Crystal, Space group, System, Theory, Remark, Result, experiment
chromium gallium selenide Cr4GaSe8, "F-43m, no. 216", -, SevenNet-l3i5 (machine-learned potential), -, lowest optical phonon at the zone centre (negative if imaginary) 76.98 cm⁻¹, -
yttrium indium nitride YInN2, "R-3m, no. 166", -, PET-MAD-S 1.6 (machine-learned potential), -, lowest optical phonon at the zone centre (negative if imaginary) 118.2 cm⁻¹, -
half-Heusler SnPdZr, -, (111) in-plane biaxial strain of +0.75%, MACE-MPA-0 (machine-learned potential), -, lowest optical phonon at the zone centre (negative if imaginary) 161.7 cm⁻¹, -
hexagonal GaS, -, (0001) in-plane biaxial strain of -2.25%, PBE+D3(BJ), -, lowest optical phonon at the zone centre (negative if imaginary) 29.61 cm⁻¹, -
calcium chromium molybdenum oxide CaCrMoO6, "P312, no. 149", -, MACE-MPA-0 (machine-learned potential), -, lowest optical phonon at the zone centre (negative if imaginary) -105.0 cm⁻¹, -
Al2NP, "P3m1, no. 156", "under uniaxial strain of +2.4% in the [1-100] direction, other dimensions fixed", PW91, "doubtful: the k-mesh, or the interpolation on it, may be too coarse", lowest optical phonon at the zone centre (negative if imaginary) 147.2 cm⁻¹, -
ZrMoN2, P3m1, -, PET-OMat-S (machine-learned potential), -, lowest optical phonon at the zone centre (negative if imaginary) 73.76 cm⁻¹, -
silver sulfide Ag2S, "Pn-3m, no. 224", -, DFT (PBE), -, lowest optical phonon at the zone centre (negative if imaginary) 25.99 cm⁻¹, -
zirconium titanium germanide Zr3Ti2Ge3, "P63/mcm, no. 193", -, PET-OMat-S (machine-learned potential), -, lowest optical phonon at the zone centre (negative if imaginary) 86.20 cm⁻¹, -
yttrium scandium gallium nitride YScGaN3, "Imm2, no. 44", -, DFT (PBEsol), -, lowest optical phonon at the zone centre (negative if imaginary) -163.7 cm⁻¹, -
Al2Pb, P-3m1, -, EAM (force field), -, lowest optical phonon at the zone centre (negative if imaginary) 58.06 cm⁻¹, -
β-SbO2, "C2/c, no. 15", under uniaxial strain of -1.5% in the [100] direction, PET-OMAD-S+D3(BJ) (machine-learned potential), -, lowest optical phonon at the zone centre (negative if imaginary) 84.55 cm⁻¹, -
ZrSiTe, "P4/nmm, no. 129", under uniaxial strain of -1% in the [110] direction, r2SCAN+rVV10, doubtful: it relaxed to a cell whose proportions differ from the given one's by over 8%, lowest optical phonon at the zone centre (negative if imaginary) 72.69 cm⁻¹, -
c-BAs, -, "+3.38% shear, axes [110] and [001]", DFT (PBEsol), -, lowest optical phonon at the zone centre (negative if imaginary) 675.9 cm⁻¹; mean electronic relative permittivity 9.911; long-wavelength refractive index (mean over directions) 3.148, "unstrained BAs (F-43m): refractive index 3.04 (at 908 nm, Fabry-Perot interference)"
Ga2In4N3As3, "Cm, no. 8", -, PET-OMAD-S (machine-learned potential), -, lowest optical phonon at the zone centre (negative if imaginary) 14.63 cm⁻¹, -
CuAu-ordered InGaSb2, P-4m2, +2% biaxial strain in the (001) plane, DFT (PBEsol), -, lowest optical phonon at the zone centre (negative if imaginary) 43.28 cm⁻¹, -